LaAuIn₅ (space group P4/mmm)
functional: HISS+SOC
volume: 25.3 Å³ per atom

NbSi2 (space group Cmcm)
functional: HSEsol
volume: 14.6 Å³ per atom
experiment: NbSi2 (P6222): volume = 14.60 Å³/atom (diffraction)

BaInAlTe4 (space group P4/nbm)
functional: r2SCAN+D4
volume: 37.5 Å³ per atom

NiAu8 (space group I4/mmm)
functional: HSE03
volume: 16.8 Å³ per atom

Ag₃SO₄F (space group P4̄3m)
functional: HSE06
volume: 14.4 Å³ per atom

SrCaAu₂Ga₂ (space group P3̄m1), -1.5% axial strain in the [11̄00] direction
functional: HISS
volume: 23.2 Å³ per atom

VO (space group R3̄m)
functional: HSE06
volume: 8.5 Å³ per atom
experiment: VO (Fm-3m): volume = 8.57 Å³/atom (diffraction)

Y₃PdAg₂ (space group P4/mmm), P = 1 GPa
functional: rev-vdW-DF2
volume: 22.4 Å³ per atom

In₂Ga₂P₂SbAs (space group P2)
functional: r2SCAN+rVV10
volume: 25.4 Å³ per atom

IrPdO₄ (space group Cmmm)
functional: MACE-MPA-0 (machine-learned potential)
volume: 11.3 Å³ per atom

HfTi2Hg3 (space group P4/mmm)
functional: r2SCAN
volume: 19.2 Å³ per atom

YCrSi (space group P4/nmm)
functional: r2SCAN
remark: not the ground state; doubtful
volume: 18.0 Å³ per atom

CaCrMnP₂ (space group I4̄m2)
functional: r2SCAN
remark: doubtful: it relaxed to a cell whose proportions differ from the given one's by over 8%
volume: 16.6 Å³ per atom

Hf₂AlSi₂ (space group Immm)
functional: PET-MAD-S 1.6 (machine-learned potential)
volume: 16.5 Å³ per atom

Ti₃CN₂ (space group Cm)
functional: PET-OMAD-S (machine-learned potential)
volume: 9.8 Å³ per atom

Hf₂Ti₃Ir (space group R3̄m)
functional: MACE-MPA-0 (machine-learned potential)
volume: 18.1 Å³ per atom

YCu₄Zn₂ (space group I4/mmm), (001)-plane biaxial strain: +1.5%
functional: r2SCAN+SOC
volume: 14.7 Å³ per atom

L21 MnFe2Ga (space group Fm-3m)
functional: HSE06
remark: not the ground state; doubtful
volume: 14.2 Å³ per atom

sphalerite-type CdSe
functional: WC
volume: 28.1 Å³ per atom
experiment: CdSe (P63mc): volume = 28.05 Å³/atom (diffraction)

SrPdAuSi₂ (space group I4̄m2), +2.4% axial strain in the [110] direction
functional: r2SCAN+SOC
volume: 19.2 Å³ per atom

Ba₃BPO₃ (space group P6₃/mmc)
functional: LDA
volume: 21.1 Å³ per atom
experiment: volume = 22.13 Å³/atom (diffraction)

SrCo₂Ga₂ (space group I4/mmm)
functional: PBEsol
volume: 17.3 Å³ per atom

cubic WSnO₄
functional: r2SCAN
volume: 16.6 Å³ per atom
experiment: WSnO4 (Pnna): volume = 13.65 Å³/atom (diffraction)

BeZn₃STe₃ (space group R3m)
functional: LDA
volume: 23.4 Å³ per atom

GaTaO4 (space group Cmmm), +2% uniaxial strain along [010]
functional: LDA
volume: 10.8 Å³ per atom

CdAs₂ (space group I4₁22), -1.6% axial strain in the [001] direction
functional: r2SCAN
volume: 25.3 Å³ per atom

HfRuGa₅ (space group P4/mmm)
functional: WC
volume: 16.7 Å³ per atom

BaSrMg₄Ag₆ (space group P6/mmm), (101̄0)-plane biaxial strain: +3%
functional: r2SCAN
volume: 24.3 Å³ per atom

Cu2SnSiO6 (space group Pmm2)
functional: PET-OMat-S (machine-learned potential)
remark: not the ground state
volume: 13.5 Å³ per atom

TiGeO₄ (space group I4̄m2)
functional: PBEsol
volume: 11.0 Å³ per atom

CsRb₂InBr₄ (space group P2/m)
functional: SCAN+rVV10
volume: 40.7 Å³ per atom

WHfSi₂ (space group Imm2)
functional: r2SCAN+D3(BJ)-ATM+SOC
volume: 15.9 Å³ per atom